First-principles data

optB86b-vdW predicts that a neutral Ga vacancy defect (Vac_Ga) (site 2 of 3) in InGaAsP [Pmm2, #25] (24-atom supercell, elemental reference states) (remark: doubtful: it includes the strain energy of another functional's geometry) has a formation energy of 3.50 eV. PBEsol predicts that RbTlTe [Pnma, #62] has a lattice constant a of 8.104 Å, a lattice constant b of 5.110 Å, a lattice constant c of 11.81 Å, a density of 5.671 g/cm³, a mean distance to the nearest neighbour of 3.307 Å and a shortest distance between two atoms of 3.156 Å. PET-MAD-S 1.6 (machine-learned potential) predicts that a sheet of HfZr3Sn4S8Se8 has a formation energy of -1.03 eV/atom. PBEsol gives the (010) face of Ru2NiAl3 [Cmmm, #65] (12.3 Å thick layer) a work function of 4.87 eV. r²SCAN+rVV10 gives a neutral Te antisite on the Hf site (Te_Hf) in HfMoSe3Te [P3m1, #156] (24-atom supercell, elemental reference states) a formation energy of 3.88 eV. HSEsol gives Hg substituting for Al in Sc2AlN3 [Immm] (under -1.5% of biaxial strain in the (001) plane ({110} on the underlying cubic axes), 1 in 5) (remark: doubtful) a calculated widest gap near the Fermi level of 0.611 eV and a net spin moment of the cell of 0.997 μB. PBE+D3(BJ) predicts that the (100) face of low cristobalite (silica) (7.6 Å thick layer) has a surface energy of 1.04 J/m2. Experiment gives SiO2 (phase not stated) a mean surface energy of 0.2577 J/m² (powder, filler surface in air, sum of dispersion and polar components, gravimetric wetting measurement). PET-OMat-S (machine-learned potential) predicts that TaNbN2 [Amm2, #38] has a shear modulus (Hill average) of 218.5 GPa, a Young's modulus (Hill average) of 537.5 GPa, a Poisson's ratio (Hill average) of 0.230, a longitudinal speed of sound in a polycrystal of 7.405 km/s, a transverse speed of sound in a polycrystal of 4.386 km/s and an elastic Debye temperature of 649.8 K. PBE0@PBE predicts that CdZnAl2Ga2O8 [Imm2, #44] has a calculated band gap of 4.94 eV. r²SCAN+SOC gives the (110) surface of TaC [F-43m] (3.4 Å film) a density of states within about 0.2 eV of the Fermi level of 1.019 states/eV per atom. PBEsol gives the (010) face of Mg5S3Se2 [Cm, #8] (4.1 Å thick layer) a mean distance to the nearest neighbour of 2.388 Å, a distance between the film's outermost nuclei of 2.680 Å and a shortest distance between two atoms of 2.361 Å. PW91 gives GeSb2Te4 [R-3m] (remark: doubtful) a density of states within about 0.2 eV of the Fermi level of 0.319 states/eV per atom. rSCAN gives a neutral Sn antisite on the Co site (Sn_Co) in Ru2CoSn [Fm-3m, #225] (32-atom supercell) a density of states within about 0.4 eV of the Fermi level of 0.934 states/eV per atom, a spin polarisation near the Fermi level of -49.56 %, a net spin moment of the cell of 23.78 μB and a largest spin moment on one atom of 2.243 μB. r2SCAN gives Au-site Pd (Pd_Au) in LuAu2In [Fm-3m, #225] (sublattice concentration 1/16) a lattice constant a of 6.851 Å, a mean distance from the doped site to its 8 nearest neighbours of 2.943 Å and a change in volume per atom of -0.498 %. PET-MAD-S 1.6 (machine-learned potential) gives the (11-20) face of RuCuAl4 [R-3m, #166] (6.2 Å thick layer) a surface energy of 1.43 J/m2. LDA predicts that MnPS3 [C2/m] (remark: not the ground state) has a largest spin moment on one atom of 4.059 μB. As measured, it has an ordered moment of 4.43 μB (for Mn, by neutron diffraction).